We ran HSE06 hybrid DFT on a Te(Cu) center (site 2 of 2) in BaCu3O4 (Cmmm, no. 65) (substituted fraction x = 1/12) (remark: doubtful) and found that its calculated width of the largest electronic gap close to E_F is 1.255 eV, its calculated energy gap between occupied and unoccupied states is 0.155 eV, its M_tot per cell is 5 Bohr magnetons and its largest local spin magnetic moment μ_spin is 0.661 Bohr magnetons.

When AsIn4PSb2 (P-4m2, no. 115) is calculated with N12-SX, the calculated width of the largest electronic gap close to E_F is 0.293 eV and the calculated energy gap between occupied and unoccupied states is 0.293 eV.

We ran DFT (PBEsol) on CdGeHgSe4 (I-4, no. 82) and found that its calculated width of the largest electronic gap close to E_F is 0.618 eV and its calculated energy gap between occupied and unoccupied states is 0.618 eV.

We ran rev-vdW-DF2 on a sheet of Mo2S2SeTe and found that its calculated width of the largest electronic gap close to E_F is 1.410 eV and its calculated energy gap between occupied and unoccupied states is 1.410 eV.

We ran DD-r2SCANH on a neutral In(Y) center (site 3 of 3) in Ga2In3N8Y3 (Pm, no. 6) (simulation box of 32 atoms) and found that its calculated width of the largest electronic gap close to E_F is 1.900 eV and its calculated energy gap between occupied and unoccupied states is 1.900 eV.

When a neutral Va(Te) center in Cs2PdTe2 (Pbam, no. 55) (simulation box of 30 atoms) is calculated with DD-r2SCANH, the calculated width of the largest electronic gap close to E_F is 0.954 eV and the calculated energy gap between occupied and unoccupied states is 0.954 eV.

We ran GW (G₀W₀@r2SCAN) on AlIn2N8Sc5 (C222, no. 21) and found that its calculated width of the largest electronic gap close to E_F is 1.938 eV and its calculated energy gap between occupied and unoccupied states is 1.938 eV.

When a Sc(Cr) center in Ba2CrNbO6 (Fm-3m, no. 225) (substituted fraction x = 1/4) is calculated with rVV10 (remark: not the ground state), the calculated width of the largest electronic gap close to E_F is 0.937 eV and the calculated energy gap between occupied and unoccupied states is 0.937 eV.

We ran optB88-vdW on a neutral Va(S) center (next to 2 Al, 1 Cd and 1 Cu) in AlCdCuS3 (Cm, no. 8) (simulation box of 36 atoms) and found that its calculated width of the largest electronic gap close to E_F is 0.536 eV and its calculated energy gap between occupied and unoccupied states is 0.536 eV.

When I substituting for Te (next to 2 Hg and 2 Mg) in MgHg2Te3 (Cm) (1 in 18) is calculated with MS1, the calculated width of the largest electronic gap close to E_F is 0.534 eV and the calculated energy gap between occupied and unoccupied states is 0.000 eV.

We ran CAM-B3LYP on ordered InP0.875Sb0.125 (R3m, no. 160) and found that its calculated width of the largest electronic gap close to E_F is 2.089 eV and its calculated energy gap between occupied and unoccupied states is 2.089 eV.

We ran HSE06 hybrid DFT on a neutral Va(As) center (site 4 of 4) in AlAs4BGa2 (Cm, no. 8) (simulation box of 48 atoms) and found that its calculated width of the largest electronic gap close to E_F is 0.438 eV and its calculated energy gap between occupied and unoccupied states is 0.000 eV.

We ran DFT-LDA on CN (Pnnm, no. 58) and found that its calculated width of the largest electronic gap close to E_F is 4.018 eV and its calculated energy gap between occupied and unoccupied states is 4.018 eV.

We ran r2SCAN+D4 on a neutral In vacancy (site 2 of 2) in In2GaAl3N6 (Pm) (24-atom cell) and found that its calculated width of the largest electronic gap close to E_F is 0.585 eV and its calculated energy gap between occupied and unoccupied states is 0.209 eV.

When a neutral H(i) center in Ca3S4Sb2Te2 (C2/m, no. 12) (simulation box of 33 atoms) is calculated with MN12-L, the calculated width of the largest electronic gap close to E_F is 0.793 eV and the calculated energy gap between occupied and unoccupied states is 0.000 eV.

We ran DFT (PBEsol) on Hf substituting for Ba in Ba2LaTaO6 (R-3) (25% Hf) and found that its calculated width of the largest electronic gap close to E_F is 2.956 eV and its calculated energy gap between occupied and unoccupied states is 0.283 eV.

When Al2Na2SSe3 (C2, no. 5) is calculated with vdW-DF-cx, the calculated width of the largest electronic gap close to E_F is 2.882 eV and the calculated energy gap between occupied and unoccupied states is 2.882 eV.

We ran DD-r2SCANH on CdMg2O8Zn5 (P3m1, no. 156) and found that its calculated width of the largest electronic gap close to E_F is 2.497 eV and its calculated energy gap between occupied and unoccupied states is 2.497 eV.

When Ge substituting for S in wurtzite CdS (P63mc) (1 in 24) is calculated with DD-r2SCANH, the calculated width of the largest electronic gap close to E_F is 1.660 eV, the calculated energy gap between occupied and unoccupied states is 1.660 eV, the M_tot per cell is 2 Bohr magnetons and the largest local spin magnetic moment μ_spin is 0.545 Bohr magnetons. In experiments on undoped CdS (wurtzite, P63mc), the band gap is 2.45 eV (direct).

We ran DD-RSH-CAM on an I(Se) center (site 1 of 3) in Rb2SSb2Se3 (P1, no. 1) (substituted fraction x = 1/12) and found that its calculated width of the largest electronic gap close to E_F is 1.761 eV, its calculated energy gap between occupied and unoccupied states is 1.761 eV, its M_tot per cell is 1 Bohr magnetons and its largest local spin magnetic moment μ_spin is 0.310 Bohr magnetons.

When a neutral Va(Nb) center in Ba2N3Nb (C2/c, no. 15) (simulation box of 24 atoms) is calculated with DFT (PBEsol), the calculated width of the largest electronic gap close to E_F is 1.429 eV and the calculated energy gap between occupied and unoccupied states is 0.000 eV.

When a neutral H interstitial in Ba6S5Te (C2/m) (36-atom cell) is calculated with HSE06 hybrid DFT, the calculated width of the largest electronic gap close to E_F is 1.367 eV, the calculated energy gap between occupied and unoccupied states is 1.367 eV, the M_tot per cell is 1 Bohr magnetons and the largest local spin magnetic moment μ_spin is 0.293 Bohr magnetons.

When a P(S) center (site 2 of 3) in S3Se2TeZn6 (Cm, no. 8) (substituted fraction x = 1/9) is calculated with HSE06 hybrid DFT, the calculated width of the largest electronic gap close to E_F is 2.169 eV and the calculated energy gap between occupied and unoccupied states is 0.000 eV.

When a neutral Li interstitial in MgZn7O8 (I-42m) (32-atom cell) is calculated with HSE06 hybrid DFT, the calculated width of the largest electronic gap close to E_F is 2.450 eV and the calculated energy gap between occupied and unoccupied states is 0.000 eV.

When a neutral Va(As) center (next to 2 Al and 2 Ga) in AlAs2Ga5N4 (Cm, no. 8) (simulation box of 36 atoms) is calculated with B3PW91, the calculated width of the largest electronic gap close to E_F is 0.387 eV and the calculated energy gap between occupied and unoccupied states is 0.000 eV.

We ran r2SCANh+SOC on Sb substituting for P (site 2 of 3) in GaAlNP (Cm) (1 in 9) and found that its calculated width of the largest electronic gap close to E_F is 0.475 eV and its calculated energy gap between occupied and unoccupied states is 0.475 eV.

We ran HSE06 hybrid DFT on cubic TiS2 (Fd-3m) and found that its calculated width of the largest electronic gap close to E_F is 0.274 eV and its calculated energy gap between occupied and unoccupied states is 0.274 eV. When TiS2 (P-3m1) is measured, the band gap is 0.3 eV (give or take 0.1, an indirect gap, at an unstated temperature, by angle-resolved photoemission, on a nearly stoichiometric sample).

When PtS (P42/mmc, no. 131) is calculated with HSE06 hybrid DFT, the calculated width of the largest electronic gap close to E_F is 1.707 eV and the calculated energy gap between occupied and unoccupied states is 1.707 eV. Experiment gives it a band gap of 0.64 eV (tetragonal, B17, polycrystal, thermal gap, p-type).

When Au substituting for Sn in Ca2SnO4 (Pbam) (1 in 4) is calculated with r2SCAN meta-GGA, the calculated width of the largest electronic gap close to E_F is 0.644 eV and the calculated energy gap between occupied and unoccupied states is 0.605 eV. Experimentally, undoped Ca2SnO4 (Pbam) has a band gap of 5.05 eV.

We ran HSE06 hybrid DFT on a neutral F(i) center in rhombohedral NaNbO3 (R3c, no. 161) (simulation box of 40 atoms) and found that its calculated width of the largest electronic gap close to E_F is 3.344 eV, its calculated energy gap between occupied and unoccupied states is 3.344 eV, its M_tot per cell is 1 Bohr magnetons and its largest local spin magnetic moment μ_spin is 0.544 Bohr magnetons. Experimentally, undoped NaNbO3 (Pbcm) has a band gap of 3.4 eV (approximate typical value).

We ran RS-DDH on Pt3Rb2Se4 (Fmmm, no. 69) and found that its calculated width of the largest electronic gap close to E_F is 2.131 eV and its calculated energy gap between occupied and unoccupied states is 2.131 eV.

We ran DD-PBE0 on a neutral Al-on-Cr antisite in CrGa2AlO6 (R3) (40-atom cell) and found that its calculated width of the largest electronic gap close to E_F is 5.146 eV, its calculated energy gap between occupied and unoccupied states is 5.146 eV, its M_tot per cell is 9 Bohr magnetons and its largest local spin magnetic moment μ_spin is 2.593 Bohr magnetons.